revTPSS run on Mg2 O4 Sn1 (Pbam, #55), (010) surface, 14.7 Å thick film finished: calculated smallest direct gap = 3.239 eV
r2SCAN meta-GGA run on Sb2Se3, neutral Se vacancy (site 2 of 3) in a sheet, 30-atom cell finished: ionization energy = 5.10 eV
GGA-PBE run on ordered CdS₀.₆Se₀.₄ (R3m, #160), (11-20) surface, 6.3 Å thick film finished: ionization energy = 5.77 eV
GGA-PBEsol run on C4 Hf1 Nb3 (R-3m, #166), Mo-for-Nb substitution (Mo_Nb) (site 2 of 2), 1 of 12 replaced finished: substitution energy = 1.40 eV
MACE-MPA-0+D3(BJ) (machine-learned potential) run on hexagonal Li₃Sb finished: volume = 18.2 Å³ per atom; vs lab value: volume = 19.88 Å³/atom (diffraction)
GGA-PBEsol run on La1 Nb1 O8 Si2 (I-4m2, #119), (100) surface, 6.9 Å thick film finished: ionization energy = 7.21 eV
PET-OMat-S (machine-learned potential) run on ordered Ga₀.₅Al₀.₅As (P1, #1), Sn-for-Ga substitution (Sn_Ga) (site 1 of 3), 1 of 6 replaced finished: substitution energy = 0.98 eV
GGA-PBE run on Ba1 Sc4 Si3 (P4/mmm, #123), neutral Si self-interstitial (Siᵢ), simulation box of 32 atoms finished: density of states within about 0.4 eV of the Fermi level = 0.640 states/eV per atom